{"compound": "SnPbSi2CGe3", "space_group": "Pmm2, no. 25", "system": "1 + 1 superlattice", "method": "DFT-PBE", "electronic DOS in a window of about ±0.4 eV centered on the Fermi energy [states/eV per atom]": 0.326}
{"compound": "CoNiSi4", "space_group": "P4/mmm, no. 123", "system": "1 + 1 superlattice", "method": "DFT (LDA)", "electronic DOS in a window of about ±0.4 eV centered on the Fermi energy [states/eV per atom]": 0.189}
{"compound": "Ti2AlC MAX phase", "space_group": "P63/mmc, no. 194", "method": "DFT (LDA)", "electronic DOS in a window of about ±0.4 eV centered on the Fermi energy [states/eV per atom]": 0.414}
{"compound": "NaMgAs", "space_group": "P4/nmm, no. 129", "method": "DFT-r2SCAN", "remark": "doubtful: it includes the strain energy of another functional's geometry", "ΔHf [eV per atom]": -0.8}
{"compound": "AlInGa2Sb4", "space_group": "Pc", "system": "2 + 2 superlattice", "method": "DFT-PBEsol", "ΔHf [eV per atom]": -0.1}
{"compound": "SrTiO3 (STO)", "space_group": "P4mm, no. 99", "measured": "SrTiO3 (Pm-3m): volume 11.91 Å³/atom (diffraction)", "method": "rigid-ion Morse (force field)", "remark": "doubtful", "V/N [Å³/atom]": 12}
{"compound": "BaTaO3", "space_group": "Pm-3m, no. 221", "method": "DFT-r2SCAN", "remark": "doubtful: it includes the strain energy of another functional's geometry", "ΔHf [eV per atom]": -3.1}
{"compound": "Ni4SiGe3", "space_group": "Pm, no. 6", "method": "DFT (LDA)", "electronic DOS in a window of about ±0.4 eV centered on the Fermi energy [states/eV per atom]": 0.329}
{"compound": "InGaS2", "system": "two-dimensional structure, two layers, parallel, S over a hollow", "method": "r2SCAN+D3(BJ)", "lattice parameter a [angstrom]": 3.711, "average nearest-neighbour interatomic distance [angstrom]": 2.429, "separation of the outermost nuclei along the surface normal [angstrom]": 12.95, "center-to-center interlayer distance [angstrom]": 8.049}
{"compound": "InSe (indium monoselenide)", "system": "two-dimensional structure", "method": "PBE+D4", "ionization potential (IP) [eV]": 6.0}
{"compound": "SnGeTeSe", "space_group": "Pm, no. 6", "method": "rev-vdW-DF2", "Te–neighbour distance averaged over the 3 closest atoms [angstrom]": 2.904}
{"compound": "CuI (copper iodide)", "system": "two-dimensional structure, two layers, turned 180°, I over a hollow", "method": "PET-MAD-S 1.6+D3(BJ) (machine-learned potential)", "interlayer binding energy of the bilayer [J/m^2]": 0.295}
{"compound": "Ti2InN MAX phase", "method": "DFT-PBEsol", "electronic DOS in a window of about ±0.4 eV centered on the Fermi energy [states/eV per atom]": 0.520}
{"compound": "MoSe2", "system": "sheet, two layers, turned 180°, Se over Se", "method": "PBE+D2", "calculated bandgap [eV]": 1.4}
{"compound": "MnCoAs4", "space_group": "P2/m, no. 10", "method": "LDA (VWN)", "magnetic moment per atom [μB/atom]": 0.1}
{"compound": "MnCoPtNi", "space_group": "P4/mmm", "method": "DFT-PBE", "V/N [Å³/atom]": 13}
{"compound": "Ta2Ti2Si3Ge", "space_group": "Pmmm, no. 47", "system": "1 + 1 superlattice", "method": "DFT-PBEsol", "Ta–neighbour distance averaged over the 12 closest atoms [angstrom]": 2.802}
{"compound": "Ga4P2SbAs", "space_group": "Pm, no. 6", "system": "2 + 2 superlattice", "method": "PET-OMAD-S (machine-learned potential)", "K0 [GPa]": 66}
{"compound": "Sc2AlGaN4", "space_group": "P4/mmm, no. 123", "system": "1 + 1 superlattice", "method": "vdW-DF-cx", "V/N [Å³/atom]": 10}
{"compound": "WMoSe2S2", "space_group": "P-6m2, no. 187", "system": "2 + 2 superlattice", "method": "GFN1-xTB (tight binding)", "remark": "doubtful: it relaxed to a cell whose proportions differ from the given one's by over 8%", "electron band mass [mₑ]": 0.83}
{"compound": "HfSSe", "system": "two-dimensional structure, two layers, parallel, S over S", "method": "rSCAN", "calculated minimum direct band gap [eV]": 1.842}
{"compound": "BaPbHf2O6", "space_group": "P4/mmm, no. 123", "method": "vdW-DF-cx", "remark": "doubtful", "orientationally averaged effective hole mass (harmonic average) [mₑ]": 1.601}
{"compound": "AgNi2In", "space_group": "P4/mmm", "method": "DFT-PBEsol", "electronic DOS in a window of about ±0.4 eV centered on the Fermi energy [states/eV per atom]": 0.538}
{"compound": "MoSSe", "system": "sheet", "method": "DFT (LDA)", "calculated bandgap [eV]": 1.7}
{"compound": "TaMo", "space_group": "Pm-3m, no. 221", "system": "1 + 1 superlattice", "method": "SCAN", "electronic DOS in a window of about ±0.4 eV centered on the Fermi energy [states/eV per atom]": 0.630, "directionally averaged bare plasma frequency [eV]": 8.279, "direction-averaged ρλ [10⁻¹⁶ Ω m²]": 6.728}
{"compound": "CsLuSe2", "space_group": "R-3m", "method": "DFT-PBEsol", "calculated bandgap [eV]": 1.6}
{"compound": "C15 ZrFe2", "measured": "formation enthalpy -75 kJ/mol, or -0.259 eV per atom (give or take 0.021, at 298 K, from a review of thermodynamic studies)", "method": "MACE-MPA-0 (machine-learned potential)", "ΔHf [eV per atom]": -0.3}
{"compound": "TaNbW4", "space_group": "Cmme, no. 67", "system": "2 + 2 superlattice", "method": "vdW-DF-C09", "electronic DOS in a window of about ±0.4 eV centered on the Fermi energy [states/eV per atom]": 0.495}
{"compound": "YAl2SiGe", "space_group": "P3m1, no. 156", "system": "1 + 1 superlattice", "method": "PET-OMat-S (machine-learned potential)", "V/N [Å³/atom]": 21}
{"compound": "B4N2AsP", "space_group": "R3m", "system": "2 + 2 superlattice", "method": "DFT-PBE", "electronic DOS in a window of about ±0.4 eV centered on the Fermi energy [states/eV per atom]": 0.049}
{"compound": "BaSrHfSnO6", "space_group": "R-3m, no. 166", "system": "2 + 2 superlattice", "method": "DFT-r2SCAN", "V/N [Å³/atom]": 14}
{"compound": "Sb2SeTe2", "system": "two-dimensional structure, two layers, parallel, Te over Sb", "method": "r2SCAN+D3(BJ)", "remark": "doubtful", "CBM depth below vacuum [eV]": 4.9}